{"formula": "ordered Mg0.5Zn0.5O", "sg": "C2/m, No. 12", "case": "under 7.5 GPa pressure", "xc": "r²SCAN", "first-shell Zn bond distance (max.) [angstrom]": 2.109, "relative volume variation [%]": -3.795}
{"formula": "PtLi2H4", "sg": "I4/mmm, No. 139", "xc": "r2SCAN+rVV10", "V/N [Å^3/atom]": 9}
{"formula": "BiGaS3", "sg": "R3c", "xc": "PBE0@PBE", "calculated band-gap energy [eV]": 1.9}
{"formula": "ZnIn2Se4", "sg": "I-4", "case": "+0.75% biaxial strain in the (001) plane", "xc": "r²SCAN", "remark": "without LO-TO splitting", "ω_max(Γ) [cm^-1]": 212}
{"formula": "ordered Hf0.5Zr0.5Si2", "sg": "Pmma, No. 51", "case": "(010)-plane biaxial strain: +1%, cell clamped out of plane", "xc": "GGA-PBEsol", "density of electronic states g(E) within roughly 0.4 eV on either side of the Fermi level [states/eV per atom]": 0.256}
{"formula": "In2MgAs2", "sg": "R-3m, No. 166", "xc": "PET-MAD-S 1.6 (machine-learned potential)", "remark": "without LO-TO splitting", "ω_max(Γ) [cm^-1]": 226}
{"formula": "BiIn", "sg": "Pmmn, No. 59", "xc": "DFT-LDA", "remark": "doubtful", "⟨v_F⟩ [10⁵ m/s]": 9.761}
{"formula": "HfNbSi2O8", "sg": "P2", "xc": "SevenNet-l3i5 (machine-learned potential)", "formation energy per atom [eV/atom]": -2.7}
{"formula": "In2Ni21P6", "sg": "Fm-3m, No. 225", "xc": "GGA-PBE", "V/N [Å^3/atom]": 12}
{"formula": "Sr2ZrTiO6", "sg": "I4/m", "xc": "HSE", "calculated band-gap energy [eV]": 4.1}
{"formula": "Cd2YKCl8", "sg": "Cm, No. 8", "xc": "PET-OMAD-S+D3(BJ) (machine-learned potential)", "V/N [Å^3/atom]": 26}
{"formula": "δ3-MoN", "case": "(0001)-plane biaxial strain: +1.5%, cell clamped out of plane", "xc": "PET-OMAD-S (machine-learned potential)", "E(ε) − E(0) [meV atom⁻¹]": 9.355, "direction-averaged in-plane stress σ_ip (positive for tension) [GPa]": 9.857}
{"formula": "NbLuO4", "sg": "P-4m2, No. 115", "xc": "GGA-PBEsol", "formation energy per atom [eV/atom]": -3.1}
{"formula": "RbPbI2Br", "sg": "Pmmm", "case": "at 4 GPa", "xc": "PBE+D3(BJ)", "orientationally averaged effective hole mass (harmonic average) [m0]": 0.267}
{"formula": "ordered Hf0.5Ti0.5Ge", "sg": "Pmn21, No. 31", "xc": "GGA-PBEsol", "remark": "doubtful: it includes the strain energy of another functional's geometry", "formation energy per atom [eV/atom]": -0.7}
{"formula": "ZrBaO3", "sg": "P4mm, No. 99", "case": "under 8 GPa pressure", "xc": "r2SCAN0", "calculated lowest direct bandgap [eV]": 6.197, "experiment": "ZrBaO3 (cubic perovskite, Pm-3m) at ambient pressure: smallest direct gap 4.86 eV (UV-visible transmittance)"}
{"formula": "MnCrY2O6", "sg": "P-6m2, No. 187", "xc": "DFT-LDA", "density of electronic states g(E) within roughly 0.2 eV on either side of the Fermi level [states/eV per atom]": 0.275, "spin polarization near the Fermi level [%]": 95.89, "maximum atom-resolved spin moment [Bohr magnetons]": 3.574}
{"formula": "ordered WS0.5Se1.5", "sg": "C2/m, No. 12", "case": "applied [010]–[100] shear of +4.5%", "xc": "PET-OMat-S+D3(BJ) (machine-learned potential)", "E(ε) − E(0) [meV atom⁻¹]": 1.984, "stress in shear [GPa]": 0.676}
{"formula": "hcp Co", "sg": "P63/mmc", "case": "-0.8% biaxial strain in the (0001) plane", "xc": "r²SCAN", "net magnetic moment μ [μ_B/atom]": 1.8, "experiment": "unstrained Co (P63/mmc): saturation moment per atom 1.716 μB (saturation value at 0 K)"}
{"formula": "ordered Mg0.5Zn0.5Si0.5Ge0.5O3", "sg": "R3, No. 146", "case": "biaxially strained by -3% in the (0001) plane", "xc": "GGA-PBE", "V/N [Å^3/atom]": 9}
{"formula": "CdCl2", "sg": "R-3m", "case": "+4.5% shear strain between [1-100] and [0001]", "xc": "MACE-MPA-0+D3(BJ) (machine-learned potential)", "lowest q = 0 optical phonon frequency ν_opt (minus sign if imaginary) [cm^-1]": 118.0}
{"formula": "Sn2LaKO6", "sg": "P4/mmm, No. 123", "case": "uniaxial strain ∥ [001]: +1%", "xc": "PBE+D3(BJ)", "calculated band-gap energy [eV]": 1.4}
{"formula": "Hf2Si4C5", "sg": "R-3m, No. 166", "xc": "PET-OMat-S (machine-learned potential)", "remark": "doubtful: it includes the strain energy of another functional's geometry", "formation energy per atom [eV/atom]": -0.2}
{"formula": "ordered Ta0.6Nb0.4C", "sg": "C2/m, No. 12", "case": "biaxially strained by -1% in the (001) plane", "xc": "MACE-MPA-0 (machine-learned potential)", "V/N [Å^3/atom]": 11}
{"formula": "RuGe", "sg": "P63/mmc, No. 194", "case": "hexagonal wurtzite as starting point", "xc": "GGA-PBEsol", "V/N [Å^3/atom]": 18}
{"formula": "Mo2GaLiO8", "sg": "P-1, No. 2", "case": "biaxially strained by -3.6% in the (010) plane", "xc": "r²SCAN", "remark": "doubtful: two programs disagree under PBEsol", "b lattice parameter [angstrom]": 7.254, "c lattice constant [angstrom]": 7.020, "(010) out-of-plane strain [%]": 3.156, "experiment": "Mo2GaLiO8 (P-1): a = 6.723, b = 7.098, c = 7.258 Å (single crystal, 293 K, single-crystal diffraction, on the paper's own axes)"}
{"formula": "PbCl2-type SrF2", "xc": "r²SCAN", "remark": "doubtful: it includes the strain energy of another functional's geometry", "ΔE vs. fluorite phase [meV atom⁻¹]": 29.16}
{"formula": "Mg2CdZnO4", "sg": "Pm", "xc": "GW (G0W0@PBE)", "calculated band-gap energy [eV]": 2.5}
{"formula": "MnCdTe2", "sg": "Cmmm, No. 65", "case": "biaxially strained by -1% in the (100) plane", "xc": "GGA-PBE", "a-axis length [angstrom]": 8.341, "b lattice parameter [angstrom]": 11.84, "c lattice constant [angstrom]": 4.223, "density [g/cm³]": 6.728, "nearest-neighbor distance averaged over all atoms [angstrom]": 2.961, "shortest Mn–neighbor distance in the first coordination shell [angstrom]": 2.961}
{"formula": "cubic perovskite YAlO3", "sg": "Pm-3m", "xc": "GGA-PBE", "formation energy per atom [eV/atom]": -3.2, "experiment": "YAlO3 (perovskite, Pnma): formation enthalpy -1813.4 kJ/mol (298 K)"}
{"formula": "YbNaSe2", "sg": "R-3m, No. 166", "case": "-3% [1-100] uniaxial strain, lateral dimensions fixed", "xc": "GGA-PBE", "nearest-neighbor distance averaged over all atoms [angstrom]": 2.839, "shortest Yb–neighbor distance in the first coordination shell [angstrom]": 2.798, "first-shell Yb bond distance (max.) [angstrom]": 2.827}
{"formula": "BeGeCTe", "sg": "I212121, No. 24", "case": "at the lattice parameters of BeSnCTe", "xc": "r²SCAN", "remark": "doubtful", "density of electronic states g(E) within roughly 0.2 eV on either side of the Fermi level [states/eV per atom]": 0.083}